Computed values

1. AlBr3 (C2/m), sheet, 2 layers: HSE06@PBE calculated band gap 5.02 eV
2. Li5NaP2 (No. 156), (11-20) slab, 4.3 Å film: DFT (LDA) calculated band gap 0.61 eV
3. rock-salt tin monotelluride (No. 225), (110) slab, 9.1 Å film: hybrid DFT (HSE06) calculated band gap 0.97 eV; vs observed: bulk SnTe (Fm-3m): band gap 0.2 eV
4. Ga3Al5Sb7As (P1): TPSS calculated band gap 0.44 eV
5. AlInN2 (No. 31), (100) slab, 4.9 Å film: DFT (LDA) calculated band gap 0.73 eV; vs observed: Al0.5In0.5N (alloy, wurtzite, P63mc): optical gap 2.56 eV (film, sputtered on sapphire, degenerate n-type 10^20-10^21 cm-3, Burstein-Moss shifted)
6. TiV2HfO8 (No. 6): DFT-PBEsol calculated band gap 0.00 eV
7. spinel MgIn2O4 (Fd-3m): HSEsol calculated band gap 3.44 eV
8. β-trigermanium tetranitride, (0001) slab, 4.7 Å film: PBE0@PBE calculated band gap 1.97 eV
9. HgTe (F-43m), (110) surface, 11.8 Å film: DFT (r2SCAN) calculated band gap 0.56 eV; vs observed: bulk HgTe (F-43m): band gap 0 eV (a semimetal, at an unstated temperature)
10. hexagonal diamond elemental silicon (No. 194), (0001) slab, 9.5 Å film, hydrogen-capped: PW91 calculated band gap 0.88 eV; vs observed: bulk Si (4-layer polytype, P63/mmc): band gap 1.2 eV (optical transmission)
11. hafnium(IV) silicate (No. 65), (010) slab, 9.7 Å film: HSE06@PBE calculated band gap 3.07 eV; vs observed: bulk HfSiO4 (amorphous): band gap 6.0 eV
12. SnSiO4 (I41/a): HSE06@PBE calculated band gap 3.47 eV
13. zinc tin trioxide (No. 12), (100) slab, 12.6 Å film: HSE06@PBE calculated band gap 2.30 eV; vs observed: bulk ZnSnO3 (R-3): band gap 3.7 eV (powder, optical absorption)
14. SC16 gallium monoarsenide: HSE03 calculated band gap 0.00 eV; vs observed: GaAs (phase not stated): band gap 1.4 eV (direct, absorption edge)
15. CuRh (No. 187), (11-20) slab, 8.0 Å film: DFT-PBEsol calculated band gap 0.00 eV
16. NiPdSi2 (No. 31), (010) slab, 5.4 Å film: DFT-PBEsol calculated band gap 0.00 eV
17. Al2TeSe (R3m), sheet, 4 layers: HSE06@PBE calculated band gap 1.55 eV
18. InCuNi (No. 156), (11-20) slab, 4.3 Å film: DFT (LDA) calculated band gap 0.00 eV
19. SnPb2GeSe4 (P4/mmm): optB88-vdW calculated band gap 0.00 eV
20. Fe3Mn (No. 187), (11-20) slab, 6.1 Å film: PW91 (remark: doubtful) calculated band gap 0.00 eV
21. AlIn3PAs3 (Pm): DFT-PBEsol calculated band gap 0.30 eV
22. AlFeF5 (No. 71): hybrid DFT (HSE06) calculated band gap 4.65 eV
23. B1 sodium hydride: revPBE calculated band gap 3.83 eV
24. hafnium dioxide, slab model of the (101) surface, about 9 Å thick, with Se for the outermost O: HSE06@PBE calculated band gap 2.44 eV
25. Mo2Fe (No. 164), (11-20) slab, 10.9 Å film: DFT-PBE calculated band gap 0.00 eV
26. iridium(IV) oxide (No. 205): r2SCAN+D3(BJ)-ATM calculated band gap 0.00 eV; vs observed: IrO2 (rutile, P42/mnm): band gap 0 eV (metallic, no gap)
27. VSc2N3 (No. 164), (10-10) slab, 5.2 Å film: RPBE calculated band gap 0.00 eV
28. zinc-blende ZnS (No. 216): DFT (LDA) calculated band gap 1.90 eV; vs observed: band gap 3.6 eV (β, 0 K)
29. MgHg2STe2 (No. 44), (100) slab, 6.7 Å film: hybrid DFT (HSE06) calculated band gap 1.39 eV
30. chromic chloride, freestanding sheet: HSEsol calculated band gap 4.03 eV
31. Ga2AlPAs2 (P3m1): HSE06@PBE calculated band gap 1.54 eV
32. Sc2GaAl3N6 (C2/m), (100) surface, 13.6 Å film: HSE03 calculated band gap 1.53 eV